DFT results

Sc6As2PSe3 (C2/m, monoclinic), +2.4% axial strain in the [100] direction by DFT-PBEsol => theoretical VBM–CBM gap 0.00 eV
Mg2Nb2S7 (C2/m, monoclinic) by DD-r2SCANH => theoretical VBM–CBM gap 1.53 eV
Mg2HgZn3S6 (P3m1, trigonal) by hybrid DFT (HSE06) => theoretical VBM–CBM gap 2.10 eV
HfCuAl (P4/nmm), on the lattice of HfCuSn by hybrid DFT (HSE06) => theoretical VBM–CBM gap 0.00 eV
Hf4WCr (P4/mmm, tetragonal) by hybrid DFT (HSE06) => theoretical VBM–CBM gap 0.00 eV
CsK3Au2Bi2 (Pm, monoclinic) by hybrid DFT (HSE06) => theoretical VBM–CBM gap 1.21 eV
4H-SiC, +0.8% axial strain in the [11-20] direction by DFT (LDA) => theoretical VBM–CBM gap 2.12 eV [measured: unstrained SiC (4H, P63mc): band gap 3.3 eV (approximate)]
TaNb3As4O4 (Cm, monoclinic) by hybrid DFT (HSE06) => theoretical VBM–CBM gap 0.00 eV
Ge4S2SeTe (R3m) by DFT (r2SCAN) (remark: doubtful: so small a gap may close between the k-points) => theoretical VBM–CBM gap 0.02 eV
TaNbCo2Si2 (P-4m2, tetragonal), (001) plane strained biaxially by -1.5% by hybrid DFT (HSE06) (remark: doubtful: the step to a band edge, which was taken from another method's bands, may not hold here) => theoretical VBM–CBM gap 1.68 eV
TiZrGe (P4/nmm, tetragonal) by PBEsol+DMFT => theoretical VBM–CBM gap 0.00 eV
SiP (R-3m, rhombohedral), external pressure of 1.5 GPa by revPBE0 => theoretical VBM–CBM gap 1.40 eV [measured: SiP (Cmc21) at ambient pressure: band gap 1.71 eV]
CaO (P63/mmc, hexagonal) by hybrid DFT (HSE06) => theoretical VBM–CBM gap 4.42 eV [measured: CaO (Fm-3m): band gap 6.9 eV (direct, from optical data)]
SrBi2ZrO6 (R3, rhombohedral), external pressure of 4 GPa by DFT (r2SCAN) => theoretical VBM–CBM gap 3.49 eV
Sr2Cu (I4/mmm, tetragonal), using the Sr2Au cell parameters by hybrid DFT (HSE06) => theoretical VBM–CBM gap 0.00 eV
Cd2Hg3STe4 (R3m) by r2SCAN+rVV10 => theoretical VBM–CBM gap 0.00 eV